Computed values

Compound  Symmetry  Case  Theory  Remark  Result  lab value
tetragonal AuI<sub>4</sub>In  I-4  -  DFT-PBEsol  -  softest optical mode frequency at q = 0 (negative if unstable) 20.11 cm^-1  -
tetragonal Cu<sub>3</sub>Li<sub>5</sub>  P4/mmm  with the lattice vectors of Au<sub>5</sub>Cu<sub>3</sub>  hybrid DFT (HSE06)  -  computed E<sub>gap</sub> 0.00 eV  -
hexagonal CuLaSi  P6<sub>3</sub>/mmc  uniaxial strain ∥ [11-20]: -3%  PET-OMat-S (machine-learned potential)  without LO-TO splitting  ω<sub>max</sub>(Γ) 297 cm^-1  -
Zr2N  P-31m  on the lattice of Zr2O  DFT (r2SCAN)  -  average DOS within approximately ±0.2 eV of the Fermi level 0.800 states/eV per atom  -
trigonal Al<sub>4</sub>AsGa<sub>2</sub>Sb<sub>5</sub>  P3m1  -  optB88-vdW  -  average volume per atom 29.2 Å^3/atom  -
hexagonal B<sub>8</sub>HfV<sub>3</sub>  P6/mmm  -  PET-OMat-S (machine-learned potential)  -  E<sub>form</sub> -0.78 eV/atom  -
rhombohedral AlGeTe  R-3m  -  r²SCAN+D3(BJ)  -  average volume per atom 28.0 Å^3/atom  -
tetragonal Br<sub>4</sub>Cl<sub>2</sub>KV  I-4m2  -  DFT-PBEsol  doubtful  average electron effective mass 1.92 m_0  -
rhombohedral MgRh<sub>5</sub>  R32  biaxial ε<sub>∥</sub> = +2.4%, (0001) plane  mBEEF  -  average DOS within approximately ±0.2 eV of the Fermi level 1.357 states/eV per atom; strain energy 17.41 meV atom⁻¹; avg. in-plane stress (+ = tension) 8.328 GPa  -
trigonal Ca<sub>2</sub>PbS<sub>3</sub>  P-3m1  -  DFT-PBEsol  -  average electron effective mass 0.32 m_0  -
tetragonal BaO<sub>3</sub>Zr  I4/mcm  -  AM05  -  low-frequency dielectric constant 61.1  BaO3Zr (cubic perovskite, Pm-3m): static permittivity = 40 (ceramic, 10 K, dielectric spectroscopy)
B2 MnPd  -  biaxial ε<sub>∥</sub> = +1%, (110) plane  mBEEF  not the ground state; doubtful  mean Fermi velocity ⟨v<sub>F</sub>⟩ 5.419 10⁵ m/s  -
ScAl2F9  P-3m1  -  r²SCAN+D3(BJ)-ATM  -  average volume per atom 13.0 Å^3/atom  -
alpha-N  Pa-3  at 2 GPa  vdW-DF-cx  -  average volume per atom 16.8 Å^3/atom  -
orthorhombic In<sub>2</sub>S<sub>3</sub>  Imm2  uniaxial strain ∥ [100]: +2%  PBEsol+D3(BJ)  -  computed E<sub>gap</sub> 0.70 eV  unstrained In2S3 (beta, tetragonal, I41/amd): band gap = 2.0 eV (single crystal, optical absorption)
tetragonal AgHfPtZn  I-4m2  -  DFT-PBEsol  -  average DOS within approximately ±0.2 eV of the Fermi level 0.526 states/eV per atom; mean Fermi velocity ⟨v<sub>F</sub>⟩ 5.136 10⁵ m/s; modulus of rigidity (Hill average) 23.48 GPa; VRH Young's modulus 67.23 GPa; direction-averaged ω<sub>p</sub> 4.870 eV; orientationally averaged ρλ figure of merit 11.52 10⁻¹⁶ Ω m²  -
HfTi2GeO8  Pmmm  -  r²SCAN-L  -  average volume per atom 10.8 Å^3/atom  -
trigonal GaInN<sub>3</sub>Sc  P3m1  -  DFT (r2SCAN)  -  average volume per atom 11.2 Å^3/atom  -
orthorhombic As<sub>3</sub>In<sub>5</sub>Sb<sub>2</sub>  Imm2  -  hybrid DFT (HSE06)  -  computed E<sub>gap</sub> 0.00 eV  InAs0.6Sb0.4 (random alloy without CuPt ordering, F-43m): band gap = 0.12 eV (film, 13 K, photoluminescence)
tetragonal CN<sub>3</sub>Nb<sub>2</sub>Zr<sub>2</sub>  P4mm  -  DFT-PBEsol  -  E<sub>form</sub> -1.40 eV/atom  -
triclinic Ba<sub>2</sub>LaO<sub>6</sub>Ru  P-1  biaxial ε<sub>∥</sub> = -0.5%, (100) plane  hybrid DFT (HSE06)  not the ground state  maximum site-projected spin moment 1.883 μB; strain energy 0.421 meV atom⁻¹; avg. in-plane stress (+ = tension) -0.849 GPa  unstrained Ba2LaO6Ru (P-1): ordered moment = 1.96 μB (powder, for Ru, neutron diffraction)
tetragonal Ba<sub>2</sub>OSc<sub>2</sub>Si<sub>2</sub>  I4/mmm  -  SevenNet-l3i5 (machine-learned potential)  -  softest optical mode frequency at q = 0 (negative if unstable) -85.16 cm^-1  -
cubic Ba<sub>2</sub>GaO<sub>6</sub>Sb  Fm-3m  -  HISS+SOC  -  B<sub>0</sub> 177 GPa  -
trigonal BaK<sub>2</sub>O<sub>2</sub>  P-3m1  -  BEEF-vdW  doubtful  hole conductivity effective mass (directional harmonic mean) 5.736 m_0  -